[r2SCANh] lanthanum cobaltite [P-1]: theoretical smallest direct gap = 1.96 eV, crystal density = 7.19 g/cm^3; vs experiment: LaCoO3 (R-3c): band gap 0.3 eV (at an unstated temperature, by optical conductivity), density 7280 kg/m³ (298 K, theoretical density from lattice constants)
[hybrid DFT (HSE06)] La2SeS2 [P-3m1]: theoretical smallest direct gap = 3.16 eV
[hybrid DFT (HSE06)] K2CoO3 [C2/m]: theoretical smallest direct gap = 2.99 eV, crystal density = 2.93 g/cm^3
[r2SCAN+U] MnB2O4 [C2221]: theoretical smallest direct gap = 4.59 eV
[hybrid DFT (HSE06)] Ga2HfTe4 [P-3m1]: theoretical smallest direct gap = 1.30 eV
[hybrid DFT (HSE06)] HgAu2S2 [Cmce]: theoretical smallest direct gap = 2.64 eV
[DFT (r2SCAN)] rhenium pentafluoride [I4/m]: theoretical smallest direct gap = 1.26 eV
[r2SCAN+D4] Bi2TeS2 [Immm]: theoretical smallest direct gap = 1.09 eV
[hybrid DFT (HSE06)] Cs2NaTlBr6 [Fm-3m]: theoretical smallest direct gap = 1.93 eV
[HSE06+D3] yttrium oxychloride [Pmmn]: theoretical smallest direct gap = 6.44 eV, crystal density = 3.71 g/cm^3, decomposition energy (negative if stable) = 95 meV/atom
[DFT (r2SCAN)] Ba2SrPb2O7 [Pca21]: theoretical smallest direct gap = 1.02 eV
[hybrid DFT (HSE06)] Y3FeO6 [Cmc21]: theoretical smallest direct gap = 4.57 eV